Simulation summary

We ran DFT-r2SCAN on LaIrZnAl (R3m) and found that its cell volume per atom is 21.2 Å³ per atom. When LuO(OH) (P21/m) is calculated with DFT-r2SCAN, the cell volume per atom is 10.3 Å³ per atom. Experiment gives AuSO4 (Pbca) a volume of 14.71 Å³/atom (diffraction). We ran DFT-r2SCAN on AuSO4 (gold(II) sulfate) (C2/c) and found that its cell volume per atom is 14.4 Å³ per atom. Measurements on C2H5N9O (P21/c) find a volume of 9.88 Å³/atom (200 K, diffraction). We ran r²SCAN+rVV10 on C2H5N9O (P21/c) and found that its cell volume per atom is 9.3 Å³ per atom. When potassium yttrium scandium telluride (K4Y3ScTe8) (R-3m) is calculated with r²SCAN+rVV10, the cell volume per atom is 34.2 Å³ per atom. When the Mg-Rh-In compound Mg8RhIn2 (Immm) is calculated with DFT-r2SCAN, the cell volume per atom is 21.1 Å³ per atom. We ran r²SCAN+rVV10 on rubidium telluride (RbTe6) (C2/c) and found that its cell volume per atom is 35.8 Å³ per atom. When yttrium tin sulfide (YSn3S6) (P21/m) is calculated with DFT-r2SCAN, the cell volume per atom is 24.3 Å³ per atom. We ran DFT-r2SCAN on NaAmC2O6 (Pmc21) and found that its cell volume per atom is 11.5 Å³ per atom. When the Sc-Fe-Au compound Sc4FeAu3 (P4/mmm) is calculated with DFT-r2SCAN, the cell volume per atom is 18.7 Å³ per atom. When RuAsSe (P21/c) is calculated with DFT-r2SCAN, the cell volume per atom is 17.7 Å³ per atom. We ran DFT-r2SCAN on scandium selenide (Sc3Se) (I-4) and found that its cell volume per atom is 21.2 Å³ per atom.